DFT results

r²SCAN+rVV10 run on CdGe2Li4S6Te in Cc finished: ρ = 3.27 g/cm^3, energy above the lowest-energy combination of other phases = 14 meV/atom, cohesive energy = 3.58 eV per atom
DFT-r2SCAN run on Li10Lu10O19 in C2 finished: ρ = 7.37 g/cm^3, energy above the lowest-energy combination of other phases = 27 meV/atom, cohesive energy = 5.98 eV per atom
DFT-r2SCAN run on MgRu4Al7 in C2 finished: B0 = 169 GPa
r²SCAN+rVV10 run on CuInSe2 in P2/m finished: calculated energy gap = 0.36 eV; vs lab value: CuInSe2 (chalcopyrite, I-42d): band gap 1.04 eV
r²SCAN+rVV10 run on Cu4In5LiMg10Te20 in I-4 finished: ρ = 4.73 g/cm^3, energy above the lowest-energy combination of other phases = 19 meV/atom, cohesive energy = 3.19 eV per atom
DFT-r2SCAN run on C18CuK4N18O18Rb13 in P1 finished: ΔEf = -1.07 eV per atom
DFT-HSE06 run on Sb2Sn3Te3 in Pmn2_1 (remark: without spin-orbit coupling) finished: calculated energy gap = 0.08 eV
DFT-r2SCAN run on C7Re2W5 in P-6m2 finished: ρ = 15.85 g/cm^3, energy above the lowest-energy combination of other phases = 97 meV/atom, cohesive energy = 7.78 eV per atom, density of states at the Fermi level = 0.17 per eV per atom
DFT-r2SCAN run on Co2Ge2RuSc8SnZr4 in Immm finished: average volume per atom = 20.5 Å³ per atom
DFT-r2SCAN run on Ca2HfO6Zr in R3 finished: calculated Eg^dir = 5.58 eV
DFT-r2SCAN run on K2S3Sc6Se6 in P6_3/mcm finished: average volume per atom = 24.2 Å³ per atom
DFT-HSE06 run on AlIn2P3 in Imm2 finished: ΔEf = -0.46 eV per atom
r²SCAN+U run on AlFeLa2O6 in R-3 finished: net magnetization = 0.00 Bohr magnetons per atom
DFT-r2SCAN run on ZrAl in P63/mmc finished: ΔEf = -0.54 eV per atom; vs lab value: ZrAl (Cmcm): formation enthalpy -106 kJ/mol (Knudsen effusion)
r²SCAN+rVV10 run on PtSbI in P-1 finished: average volume per atom = 28.8 Å³ per atom
r²SCAN+rVV10 run on FeTaW6Se16 in Amm2 finished: ΔEf = -0.58 eV per atom
optB86b-vdW run on Ba2CuIr in R3m finished: average volume per atom = 33.8 Å³ per atom
r²SCAN+rVV10 run on In2N8Sc9 in R-3m, without spin polarization finished: average volume per atom = 13.0 Å³ per atom
DFT-r2SCAN run on H4LiY in P-42c finished: ΔEf = -0.54 eV per atom
DFT-HSE06 run on Al2CuLiS4 in P-4m2 finished: calculated energy gap = 3.09 eV
r²SCAN+rVV10 run on GdBi15Te16Se16 in P1, (1-10) surface finished: E_surf = 0.34 J/m^2
DFT-r2SCAN run on ScPt4Al in I4/mmm finished: ΔEf = -1.14 eV per atom
DFT-r2SCAN run on Mn4Sc3HfTi8O24 in R3 finished: average volume per atom = 10.9 Å³ per atom
DFT-r2SCAN run on B2Mo2Pd in Pmmn finished: net magnetization = 0.00 Bohr magnetons per atom